DFT results

[HSE06 hybrid DFT] rhombohedral Ti2Mo3 (R-3m), vanadium substituting for molybdenum (8-fold site), 1 in 21: DOS within ~0.4 eV of E_F = 0.763 states/eV per atom, near-E_F spin polarization = -1.94 %, maximum local spin moment = 2.179 Bohr magnetons
[SOGGA] monoclinic ordered Cd0.25Zn0.75O (Pm), V_Cd^× (site 1 of 2), 32-atom cell (remark: doubtful: the moment doesn't fit the electron count, so bands are partly filled on this k-mesh): net spin magnetisation per cell = 1.387 Bohr magnetons, maximum local spin moment = 0.317 Bohr magnetons
[rVV10] TaMo2S6 (Cm), sheet, 2 layers: DOS within ~0.2 eV of E_F = 0.337 states/eV per atom
[PBEsol+DMFT] tetragonal Ir4CoAl5(1 1 0) (P4/mmm), 6.3 Å film: calculated bandgap = 0.00 eV
[PET-OMat-S (machine-learned potential)] cubic HfAu2Zn(1 1 0) (Fm-3m), 9.2 Å film: surface energy per unit area = 1.18 J m-2
[r2SCAN meta-GGA] tetragonal La2IrIn8 (P4/mmm): lattice parameter a = 4.729 angstrom, lattice constant c = 12.42 angstrom [experimental value: a = 4.703, c = 12.36 Å (powder X-ray diffraction of In-flux-grown crystals)]
[r2SCAN meta-GGA] monoclinic Sr2Bi3 (C2/m), Sn_Bi (9-fold site), 1 in 15: lattice parameter a = 9.155 angstrom, unit-cell parameter b = 9.680 angstrom, lattice constant c = 4.623 angstrom, mean distance between the dopant and its 9 nearest neighbours = 3.398 angstrom, lattice volume change on a per-atom basis = -0.418 %
[HSEsol] rhombohedral Mo6Ni7(10-11) (R-3m), 8.0 Å film (remark: doubtful: it includes the strain energy of another functional's geometry): surface energy per unit area = 3.10 J m-2
[HSE06 hybrid DFT] monoclinic K2PdSe2 (C2/m), Cl_Se, 1 in 14: calculated width of the largest electronic gap close to E_F = 1.426 eV, calculated HOMO-LUMO energy gap ΔE_HL = 0.000 eV
[r²SCAN+SOC] tetragonal Ba2Au3Sn4Ge (P-4m2), Sn_Au^× (5-fold site), 30-atom cell: DOS within ~0.4 eV of E_F = 0.325 states/eV per atom
[MACE-MPA-0 (machine-learned potential)] tetragonal Rb2NiBr4Cl2(1 0 1) (I4/mmm), 11.6 Å film: surface energy per unit area = 0.08 J m-2
[DFT (PBEsol)] hexagonal Hf3Ir2Au3 (P-62m), Li_Au, 1 in 9 (remark: doubtful): DOS within ~0.4 eV of E_F = 0.495 states/eV per atom
[r2SCAN meta-GGA] InGa4Al3As8 (Pm), Hg substituting for Al (site 1 of 3), 1 in 6: substitutional energy = 2.14 eV
[BEEF-vdW] orthorhombic PtSbSe(0 1 0) (Pmn21), 20.7 Å film: work function φ = 4.50 eV
[r2SCAN meta-GGA] monoclinic Rb2CaZn2Se4 (C2/m), V_Ca^×, 36-atom cell: avg. 1NN radial relaxation around the defect (+ outward, − inward) = -0.036 angstrom, largest displacement of a host atom = 0.128 angstrom
[HSE06 hybrid DFT] tetragonal ScZr4Ru5(1 1 0) (P4/mmm), 6.8 Å film: calculated bandgap = 0.00 eV